DFT (LDA) gives cubic ordered Hf0.75Ti0.25O2 (P-43m, No. 215) a volume of 10 Å³/atom.
PET-MAD-S 1.6 (machine-learned potential) gives cubic TiTaWPt (F-43m, No. 216) a volume of 16 Å³/atom.
vdW-DF3-opt2 gives PbSi3CGe3 (Pmm2) (+1.2% biaxial strain in the (100) plane) a volume of 21 Å³/atom.
PET-MAD-S 1.6 (machine-learned potential) gives monoclinic MgGaTlSe2Te2 (C2, No. 5) a volume of 31 Å³/atom.
DFT-r2SCAN gives orthorhombic NbVWSi6 (Fmm2, No. 42) a volume of 14 Å³/atom.
rVV10 predicts that monoclinic ordered As2Se1.5Te1.5 (Cm, No. 8) (-1% biaxial strain in the (100) plane) has a volume of 27 Å³/atom.
PET-OMat-S (machine-learned potential) gives monoclinic K2PbI4 (C2/m, No. 12) a volume of 46 Å³/atom.
Measurements on MgAl2S4 (Pnma) find a volume of 19.10 Å³/atom (diffraction). rev-vdW-DF2 predicts that MgAl2S4 (R-3m) has a volume of 21 Å³/atom.